DFT results

HfZr₃N (No. 221)
functional: BEEF-vdW
mean atomic volume: 18.9 A^3/atom

tetragonal WO₃ (No. 130)
functional: HSE06 hybrid DFT
mean atomic volume: 13.7 A^3/atom
experimental value: volume = 13.74 Å³/atom (diffraction)

wolframite-type GaTaO₄
functional: B3LYP
mean atomic volume: 10.9 A^3/atom

AuSn₂Sb (No. 166), +3% biaxial strain in the (0001) plane
functional: HSE06 hybrid DFT
mean atomic volume: 25.9 A^3/atom

SrPdF₆ (No. 225)
functional: SevenNet-0 (machine-learned potential)
mean atomic volume: 20.6 A^3/atom

Ti₂SiGe (No. 65)
functional: r2SCAN meta-GGA
mean atomic volume: 15.2 A^3/atom

NaFeS3 (R-3)
functional: r2SCAN meta-GGA
mean atomic volume: 19.1 A^3/atom

In₆P₅As (No. 115)
functional: PET-OMAD-S (machine-learned potential)
mean atomic volume: 25.9 A^3/atom

Zr₄PdAg (No. 123)
functional: PET-OMat-S (machine-learned potential)
mean atomic volume: 20.9 A^3/atom

MgZn2WN4 (I-42m)
functional: r2SCAN meta-GGA
mean atomic volume: 12.4 A^3/atom

Cs₂AuScH₆ (No. 8)
functional: r2SCAN meta-GGA
mean atomic volume: 22.4 A^3/atom

LiNbSe₃ (No. 161)
functional: r2SCAN meta-GGA
mean atomic volume: 22.5 A^3/atom

ZrSnSSe₃ (No. 8)
functional: rVV10
remark: doubtful: it relaxed to a cell whose proportions differ from the given one's by over 8%
mean atomic volume: 25.9 A^3/atom

LuTaSe4 (C2/c)
functional: PET-OMat-S (machine-learned potential)
mean atomic volume: 24.5 A^3/atom

Ti₂SiC (No. 123)
functional: DFT-LDA
mean atomic volume: 12.5 A^3/atom

TiSi₃C₄ (No. 156), +0.8% uniaxial strain along [0001]
functional: MS-B86bl
mean atomic volume: 11.2 A^3/atom